tetragonal BaO2 (I4/mmm), +1.5% uniaxial strain along [001] / GGA-PBEsol / volume per atom: 16.2 A^3/atom; vs expt.: unstrained BaO2 (I4/mmm): volume = 16.52 Å³/atom (diffraction)
V4GaPb (P4/mmm) / HSE06 hybrid DFT / electronic density of states near the Fermi level (within about 0.2 eV): 0.379 states/eV per atom / polycrystalline shear modulus in the Voigt-Reuss-Hill approximation: 87.61 GPa / Hill-averaged Young's modulus: 222.8 GPa / single-crystal elastic constant C11: 261.5 GPa / single-crystal elastic constant C12: 139.3 GPa / single-crystal elastic constant C13: 104.5 GPa
SnGe3C2 (P3m1, no. 156), at 5 GPa / HSE06 hybrid DFT / lowest ω_opt(Γ) (< 0 if imaginary): 60.07 cm⁻¹
BSe (R-3m), on the lattice of BS / HSE06+D3(BJ) (remark: doubtful: a control may not isolate what it is meant to, or may not be quite as described) / calculated direct band gap: 4.440 eV
GaInAs2 (Cm, no. 8) / r2SCAN meta-GGA / lowest ω_opt(Γ) (< 0 if imaginary): 43.43 cm⁻¹
Sb2S3 (P21/c, no. 14), +1.6% (010) biaxial strain, out-of-plane dimension fixed / r2SCAN+D3(BJ) / strain energy per atom: 2.969 meV per atom / average in-plane normal stress (+ tensile, − compressive): 1.101 GPa
Sn2Si4GeC (Cmm2) / GGA-PBEsol / calculated bandgap energy: 0.00 eV
PbCdP2 (I-42d, no. 122) / BEEF-vdW / enthalpy of formation: 0.10 eV/atom
AlGa7N5As3 (P3m1, no. 156), -4.5% biaxial strain parallel to (0001) / HSEsol / calculated bandgap energy: 0.00 eV
NiO2 (P63mc), +1.5% biaxial strain in the (0001) plane, other dimensions held / r2SCAN+D3(BJ) / lowest ω_opt(Γ) (< 0 if imaginary): 33.59 cm⁻¹
HfSiC2 (R3m) / GGA-PBEsol (remark: doubtful) / harmonic mean of the directional hole effective masses: 1.116 m_e
TaRu5 (Cmmm) / r2SCAN meta-GGA (remark: without LO-TO splitting) / highest-frequency Γ mode without LO–TO splitting: 242 cm⁻¹
CoTiSb (P4/nmm, no. 129) / HSE06 hybrid DFT / enthalpy of formation: -0.27 eV/atom
MgCaC3 (Pmn21, no. 31) / PET-MAD-S 1.6 (machine-learned potential) / enthalpy of formation: -0.13 eV/atom
SnO2 (Pbca, no. 61) / r2SCAN+SOC / volume per atom: 12.6 A^3/atom; vs expt.: SnO2 (P42/mnm): volume = 11.97 Å³/atom (diffraction)
MgBaSe2 (R3m, no. 160) / r2SCAN meta-GGA / density: 4.824 g/cm3 / mean nearest-neighbor separation: 2.923 angstrom / lattice parameter a: 4.181 angstrom / unit-cell edge length c: 21.80 angstrom / average distance from the Ba site to its 6 nearest neighbors: 3.236 angstrom